Lattice constant a: calculated and measured

Ni3ZnN (Pm-3m): calculated: PBEsol 3.71 Å; r2SCAN 3.73 Å; PBE 3.768 Å | experiment: 3.765 Å (298 K, powder X-ray diffraction); 3.756 Å (powder)
Cr2(SO4)3 (R-3): calculated: PBE0 8.189 Å; LDA 8.021 Å; PBE 8.241 Å; HSE06 8.192 Å; r2SCAN 8.135 Å | experiment: 8.124 Å (diffraction)
Li2CuP (P63/mmc): calculated: r2SCAN 3.997 Å; PBEsol 3.973 Å | experiment: 4.048 Å (150 K, diffraction)
RbNiP3O9 (R3): calculated: PBE 10.28 Å | experiment: 10.161 Å (rhombohedral)